Calculated properties

r2SCAN meta-GGA gives BaNbO6SrTi (space group F-43m, No. 216) a volume per atom of 12.9 Å^3/atom.
r2SCAN meta-GGA gives NbW3 (space group Pm-3m, No. 221) a volume per atom of 16.8 Å^3/atom.
PBE+SOC predicts that zirconium disilicide (ZrSi2) (space group I4/mmm, No. 139) has a volume per atom of 16.5 Å^3/atom. As measured, ZrSi2 (Cmcm) has a volume of 16.79 Å³/atom (diffraction).
SevenNet-l3i5 (machine-learned potential) predicts that CMg3Te (space group Pm-3m, No. 221) (-1.2% biaxial strain parallel to (001)) has a volume per atom of 17.9 Å^3/atom.